{"compound": "CuPt₄CoW₂", "space_group": "P4/mmm, no. 123", "method": "r2SCAN meta-GGA", "V/N [A^3/atom]": 14.5}
{"compound": "Si2GeO6", "space_group": "C222", "method": "r2SCAN meta-GGA", "V/N [A^3/atom]": 14.5}
{"compound": "CuF₂", "space_group": "Cmce, no. 64", "experiment": "CuF2 (P21/c): volume 11.45 Å³/atom (diffraction)", "method": "optB88-vdW", "remark": "not the ground state; doubtful", "V/N [A^3/atom]": 11.8}
{"compound": "InHSe", "space_group": "P1̄, no. 2", "method": "vdW-DF-C09", "V/N [A^3/atom]": 24.7}
{"compound": "Zn₆NbMn", "space_group": "P4/mmm, no. 123", "method": "DFT (PBEsol)", "V/N [A^3/atom]": 13.8}
{"compound": "CrAl₂TeO₈", "space_group": "Cmmm, no. 65", "method": "r2SCAN meta-GGA", "V/N [A^3/atom]": 9.6}
{"compound": "AuNi₆Rh", "space_group": "P4/mmm, no. 123", "method": "PET-OMat-S (machine-learned potential)", "V/N [A^3/atom]": 12.2}
{"compound": "Ru₅Fe₂Si", "space_group": "Pbam, no. 55", "method": "MACE-MPA-0 (machine-learned potential)", "remark": "not the ground state", "V/N [A^3/atom]": 13.1}
{"compound": "Ca4SbAsBr2", "space_group": "I-4m2", "method": "AM05", "V/N [A^3/atom]": 29.2}
{"compound": "SrNiGa6", "space_group": "P4/mmm", "method": "r2SCAN meta-GGA", "V/N [A^3/atom]": 18.3}
{"compound": "B₅N₃As₂", "space_group": "Cm, no. 8", "system": "-1% isotropic strain within the (001) plane", "method": "DFT (PBEsol)", "V/N [A^3/atom]": 8.5}
{"compound": "Ga₂Al₂In₃N₂As₅", "space_group": "Cm, no. 8", "method": "DFT (PBEsol)", "V/N [A^3/atom]": 20.8}
{"compound": "HgAgLa₂", "space_group": "Fm3̄m, no. 225", "method": "DFT (PBEsol)", "V/N [A^3/atom]": 27.4}
{"compound": "NiAlMo₈Ti₂", "space_group": "P1̄, no. 2", "system": "at p = 6 GPa", "method": "r2SCAN meta-GGA", "V/N [A^3/atom]": 14.8}
{"compound": "Au₂CaSrSi₂", "space_group": "P3̄m1, no. 164", "method": "r2SCAN meta-GGA", "V/N [A^3/atom]": 23.3}
{"compound": "Ir₃Co₃Cr₂", "space_group": "Fmmm, no. 69", "system": "+2.25% axial strain in the [100] direction", "method": "DFT (PBEsol)", "remark": "doubtful", "V/N [A^3/atom]": 12.1}
{"compound": "Cd₄SrO₅", "space_group": "C2/m, no. 12", "method": "DFT (PBEsol)", "V/N [A^3/atom]": 13.7}
{"compound": "Ga₇Ti", "space_group": "Fm3̄m, no. 225", "system": "+0.5% isotropic strain within the (001) plane", "method": "MACE-MPA-0 (machine-learned potential)", "V/N [A^3/atom]": 17.1}
{"compound": "Cu2HgSiS4", "space_group": "Pmn21", "method": "DFT-LDA", "V/N [A^3/atom]": 18.4}
{"compound": "AlSnIr₂Fe₂Ti₂", "space_group": "P4̄m2, no. 115", "method": "r2SCAN meta-GGA", "V/N [A^3/atom]": 14.1}
{"compound": "VAuS₂", "space_group": "R3̄m, no. 166", "system": "at p = 5 GPa", "experiment": "VAuS2 (P63/mmc) at ambient pressure: volume 16.49 Å³/atom (diffraction)", "method": "PET-MAD-S 1.6 (machine-learned potential)", "V/N [A^3/atom]": 16.4}
{"compound": "Pd₁₂NbZrSb₂", "space_group": "I4/mmm, no. 139", "system": "-0.8% axial strain in the [100] direction", "method": "r2SCAN meta-GGA", "V/N [A^3/atom]": 15.9}
{"compound": "Zn₄Cu₃Mn", "space_group": "P4/mmm, no. 123", "method": "r2SCAN meta-GGA", "remark": "doubtful: it relaxed to a cell whose proportions differ from the given one's by over 8%", "V/N [A^3/atom]": 13.0}
{"compound": "Pb₇SnSe₄Te₄", "space_group": "Pm, no. 6", "system": "-0.8% isotropic strain within the (010) plane", "method": "rev-vdW-DF2", "V/N [A^3/atom]": 31.3}